Task: estimate the SOGGA result for rock-salt NbC in Fm-3m.
Answer: calculated band gap 0.00 eV
As measured, it has a band gap of 0 eV (a metal, no gap).

Q: What does r2SCAN+rVV10 give for the Ba-Pd-Ga compound BaPd2Ga in R-3m?
A: The calculated band gap is 0.00 eV.